Computed values

B2 Co1 Fe1 Ni2 in #42, (1 1 0) surface plane, 3.6 Å film; GGA-PBE; E_surf 2.32 J m-2
HfWO4 in Pc; GGA-PBEsol (remark: doubtful: it includes the strain energy of another functional's geometry); E_f -2.60 eV atom⁻¹
BST 50/50 in #107, neutral O vacancy (V_O) (6-fold site), 40-atom cell, from the pure elements; TPSS (remark: doubtful: it includes the strain energy of another functional's geometry); energy of formation 5.13 eV
hexagonal close-packed lanthanum metal; GGA-PBEsol; mean atomic volume 34.4 Å³ per atom [observed: La (Fm-3m): volume 37.30 Å³/atom (diffraction)]
ordered Hf0.5Ti0.5N in #187; PET-OMAD-S (machine-learned potential); bulk elastic modulus 243 GPa
C1 Ge1 Si2 in #160; GGA-PBEsol; mean density of states in a window of roughly ±0.4 eV centred on EF 0.200 states/eV per atom
Bi1 Li2 S4 Sc1 in #12, (0 1 0) surface plane, 9.5 Å film; SCAN (remark: doubtful: it includes the strain energy of another functional's geometry); E_surf 0.75 J m-2
Ga6 S2 Se1 Te3, two-dimensional crystal; r2SCAN+rVV10 (remark: doubtful); E_vac − E_CBM 3.73 eV
Ni1 Pt1 V1 in #44, (0 1 0) surface plane, 7.3 Å film; GGA-PBE; E_surf 2.69 J m-2
Nb1 O5 Ta1 in #25, Mo incorporated on the Nb sublattice (Mo_Nb) (site 1 of 2), 1 in 4; GGA-PBE (remark: doubtful); total spin magnetic moment of the cell 0.332 μ_B; largest local spin magnetic moment μ_spin 0.189 μ_B
As1 Ga2 N1 in #160, S incorporated on the N sublattice (S_N), 1 in 7; PET-MAD-S 1.6 (machine-learned potential); ΔE_sub -1.47 eV
C1 N1 Nb1 Ta1 in #8, (0 1 0) surface plane, 4.5 Å film; GGA-PBE; mean NN distance 2.098 Å; separation of the film's two opposite outermost atomic planes 2.824 Å; minimum nearest-neighbour distance 2.019 Å
C1 N2 Ti3 in #164, S incorporated on the N sublattice (S_N), 1 in 8; GGA-PBEsol (remark: doubtful: it includes the strain energy of another functional's geometry); ΔE_sub 2.88 eV
orthorhombic ruthenium diboride, neutral B interstitial (B_i), 24-atom cell; AM05; mean density of states in a window of roughly ±0.4 eV centred on EF 0.282 states/eV per atom
Al2 Ga2 In1 Sb5 in #8; GGA-PBE; formation energy referenced to the Imm2 phases of In3Al2Sb5 and Ga3Al2Sb5 4.253 meV atom⁻¹
ordered Mg0.25Zn0.75O in #8, (0 1 0) surface plane, 4.9 Å film; HSE06@PBE; calculated energy band gap 3.63 eV [observed: Mg0.25Zn0.75O (alloy, wurtzite, P63mc): band gap 3.8 eV (film, 300 K, optical absorption)]